Computed values

V3Mn3Sn2 (P-6m2)
functional: PET-OMat-S (machine-learned potential)
volume: 14.5 Å³ per atom

wurtzite CdTe (P63mc)
functional: PET-OMAD-S+D3(BJ) (machine-learned potential)
volume: 33.0 Å³ per atom
measured: CdTe (F-43m): volume = 34.01 Å³/atom (diffraction)

ordered Mg$_{0.5}$Zn$_{0.5}$O (Pmc2$_{1}$, no. 26)
functional: rigid-ion Morse (force field)
volume: 11.8 Å³ per atom

Sb$_{2}$SeSI$_{2}$ (Pmn2$_{1}$, no. 31)
functional: PBEsol
volume: 32.8 Å³ per atom

body-centered cubic Ta
functional: rSCAN
volume: 18.0 Å³ per atom
measured: volume = 18.01 Å³/atom (diffraction)

Fe$_{3}$RuC$_{4}$ (R3, no. 146)
functional: LDA
volume: 8.6 Å³ per atom

Hf2ZrS3Se3 (Cm)
functional: PET-OMAD-S+D3(BJ) (machine-learned potential)
volume: 21.5 Å³ per atom

Cs2BrI (P4/mmm)
functional: revPBE
volume: 51.5 Å³ per atom

In$_{3}$Ag$_{2}$ (P$\bar{3}$m1, no. 164)
functional: PBEsol
volume: 22.3 Å³ per atom

SnHfSiO6 (P2)
functional: RPBE
volume: 20.7 Å³ per atom

GaInB$_{6}$N$_{4}$P$_{4}$ (Cm, no. 8)
functional: PET-OMAD-S (machine-learned potential)
volume: 11.6 Å³ per atom

Cd$_{4}$YSbSO$_{3}$ (P4mm, no. 99)
functional: MACE-MPA-0 (machine-learned potential)
volume: 20.0 Å³ per atom

antifluorite K2Se (Fm-3m)
functional: r²SCAN
volume: 37.8 Å³ per atom
measured: volume = 37.69 Å³/atom (diffraction)

W$_{2}$MoTiGe$_{8}$ (Pm, no. 6)
functional: PBEsol
volume: 15.7 Å³ per atom

CrFeB8 (P2/m)
functional: PBEsol
volume: 7.1 Å³ per atom

anti-CdI2-type Ti$_{2}$O
functional: SevenNet-l3i5 (machine-learned potential)
volume: 12.3 Å³ per atom

In$_{2}$Ag$_{9}$Au (Cmmm, no. 65)
functional: PBEsol
volume: 17.4 Å³ per atom

Ge3N4 (I-43d)
functional: vdW-DF-cx
volume: 11.5 Å³ per atom

BiSb$_{3}$Se$_{2}$TeS$_{3}$ (Cm, no. 8)
functional: PET-OMAD-S+D3(BJ) (machine-learned potential)
volume: 24.7 Å³ per atom

ReHfS$_{2}$Te$_{2}$ (Imm2, no. 44)
functional: PBE
volume: 25.1 Å³ per atom

GaAl$_{3}$ZnCdO$_{8}$ (R3m, no. 160)
functional: LDA
volume: 10.0 Å³ per atom

Ga$_{2}$La (Imma, no. 74)
functional: r²SCAN
volume: 22.9 Å³ per atom
measured: Ga2La (P6/mmm): volume = 23.71 Å³/atom (diffraction)

In2AlGaSb4 (I-4)
functional: PBEsol
volume: 31.6 Å³ per atom

Cu$_{2}$CaSi$_{2}$ (I4/mmm, no. 139)
functional: PBE
volume: 16.3 Å³ per atom
measured: volume = 16.32 Å³/atom (diffraction)

Zr2Nb3Si2N3 (Cm)
functional: MACE-MPA-0 (machine-learned potential)
volume: 13.7 Å³ per atom

MoTi$_{3}$CN (Imm2, no. 44)
functional: PET-OMat-S (machine-learned potential)
volume: 12.9 Å³ per atom

MnP-type PtGe (Pnma, no. 62)
functional: PBEsol
volume: 16.2 Å³ per atom
measured: volume = 16.08 Å³/atom (diffraction)

VTiO$_{4}$ (Cmmm, no. 65)
functional: PBEsol
volume: 10.0 Å³ per atom

TaLaBa$_{2}$O$_{6}$ (C2/m, no. 12)
functional: PBE
volume: 16.6 Å³ per atom

SnHfSe$_{4}$ (C2/m, no. 12)
functional: PBE+D3(BJ)
volume: 25.1 Å³ per atom

Sn$_{3}$In (Fm$\bar{3}$m, no. 225)
functional: PBEsol
remark: doubtful: the k-mesh, or the interpolation on it, may be too coarse
volume: 26.3 Å³ per atom

ZnCa$_{5}$O$_{6}$ (P2/m, no. 10)
functional: MACE-MPA-0 (machine-learned potential)
volume: 13.4 Å³ per atom